Ta<sub>2</sub>Nb<sub>4</sub>C<sub>3</sub> (P-3m1), +0.75% uniaxial strain along [1-100] | PBEsol (remark: doubtful) | density of states within about 0.2 eV of the Fermi level: 0.350 states/eV per atom
Cd<sub>4</sub>Sb<sub>6</sub>ICl (C2) | PET-OMat-S (machine-learned potential) | bulk modulus: 21 GPa
AuAl5S8 (F-43m) | r2SCAN | mean electron mass: 0.25 m_e
In<sub>3</sub>BP<sub>4</sub> (P-43m), at 0.5 GPa | GLLB-SC | hole mass (harmonic mean over directions): 0.503 m_e
β-Li3N (P63/mmc), +0.75% biaxial strain in the (10-10) plane | LDA | volume: 8.1 Å³/atom; vs measured: unstrained Li3N (P6/mmm): volume = 11.36 Å³/atom (diffraction)
Zr<sub>4</sub>CN<sub>3</sub> (Cmmm) | PBEsol | energy of formation: -1.74 eV/atom
Ru<sub>3</sub>HgC (Pm-3m), -3% uniaxial strain along [110], other dimensions held | PBEsol (remark: doubtful) | net moment: 0.00 μB/atom
ZnSnPSb (Pmm2) | PBE | density of states within about 0.2 eV of the Fermi level: 0.085 states/eV per atom
Ga<sub>5</sub>BP<sub>6</sub> (Cm) | GFN1-xTB (tight binding) (remark: without LO-TO splitting) | top optical phonon: 484 cm-1
cinnabar-type HgTe, +2% biaxial strain in the (0001) plane | PET-OMat-S+D3(BJ) (machine-learned potential) (remark: without LO-TO splitting) | top optical phonon: 168 cm-1; vs measured: HgTe (zinc blende, F-43m): highest zone-centre phonon = 116 cm⁻¹ (film, 1.5 K, resonant Raman scattering)
T1-phase NaNbO<sub>3</sub>, -4.5% biaxial strain in the (001) plane, other dimensions held | HSE06@PBE | computed band gap: 3.75 eV; vs measured: unstrained NaNbO3 (perovskite, Pbcm): band gap = 3.3 eV
InAlAsSb (P-4m2) | r2SCAN | computed band gap: 0.45 eV
InGa3Se2S2 (P3m1), +3% uniaxial strain along [1-100], other dimensions held | PBE+D3(BJ) | computed band gap: 0.69 eV
CuAuTe<sub>2</sub> (R-3m), on the lattice of CuSbTe2 | r2SCAN+D3(BJ)-ATM+SOC | computed band gap: 0.00 eV
Zr<sub>2</sub>HfTiO<sub>8</sub> (Immm) | mBJ | computed band gap: 3.60 eV
In<sub>2</sub>GaN<sub>3</sub> (Cm) | PBEsol | volume: 14.0 Å³/atom